Simulation summary

Formula	Space group	Case	lab value	Theory	Remark	Calculated band gap [eV]
Ti3TeSe5	P31m	-	-	GAM	-	0.00
PbSnHg2P4	#82	-	-	DFT (r2SCAN)	-	0.00
FeGaSi	F-43m	-	-	hybrid DFT (HSE06)	-	0.00
ordered InAs0.25Sb0.75	#38	-	-	MS-PBEl	-	0.00
HgCN2	#14	-	-	HSE12	-	3.37
Rh2Mg	#227	-	-	DFT (r2SCAN)	-	0.00
SiC	#58	-	SiC (4H, P63mc): band gap 3.29 eV	hybrid DFT (HSE06)	-	1.16
Si2CN4	#41	under +0.75% shear between [001] and [100]	-	GW (G0W0 from r2SCAN)	-	6.86
Al2ZrZn3Ir6	#71	+1.5% biaxial strain parallel to (100), zero out-of-plane strain	-	hybrid DFT (HSE06)	-	0.00
Nb2TaTi	#216	-	-	DFT-LDA	-	0.00
ThNa2P2	#164	+3% uniaxial strain parallel to [0001]	-	RS-DDH	-	2.02
PbCoFeCr	#216	fixed CrFeCoGe cell	-	DFT-LDA	-	0.00
ScTa3Ag4	I4mm	-	-	rev-vdW-DF2	-	0.00
Sr4NBiO	I4mm	-	-	hybrid DFT (HSE06)	-	0.90
ZnGaPO	Pca21	-	-	AK13	-	2.12
PdLiRbF6	#149	-	-	hybrid DFT (HSE06)	-	4.57
Cd5MgSe4Te2	P3m1	-	-	DFT (r2SCAN)	-	0.69
ordered Mg0.5Zn0.5Te	#115	(2,2) superlattice	-	rMS-RPBEl	-	1.89
IrAlLi2O4	#10	-	-	DFT (PBEsol)	-	1.38
ZnBeS2	#115	-1.5% isotropic strain within the (001) plane	-	PBE0	-	4.69
Ga7PAs6	#160	-	-	r2SCAN+D4	-	1.18
CdNiCo2N	#123	-	-	PBEsol+DMFT	-	0.00
InAl3As4	Pmm2	-	-	WC	-	1.11
NbAlO4	#13	+2% isotropic strain within the (100) plane	-	GW (G0W0 from PBEsol)	-	4.73
ordered PbZnS0.5Se1.5	#160	-	-	GW (G0W0 from r2SCAN)	-	0.91
PbSnAg2Br6	#8	+2% biaxial strain parallel to (001), zero out-of-plane strain	-	hybrid DFT (HSE06)	-	3.62
NiC2N2SeS	#8	uniaxial strain ∥ [010]: +3%, transverse dimensions constant	-	hybrid DFT (HSE06)	-	2.46
Pd2PtSi2	#127	-	-	WC	-	0.00
Ra2ZrSnO6	Fm-3m	-	-	MS0	-	4.35
RhV	#65	+4.5% isotropic strain within the (100) plane	-	hybrid DFT (HSE06)	-	0.00
PtCoF6	#148	+1.6% biaxial strain parallel to (10-10), zero out-of-plane strain	-	hybrid DFT (HSE06)	doubtful: two programs disagree under PBEsol	3.67
In2MgGeN4	#121	-	-	DFT-LDA	-	0.88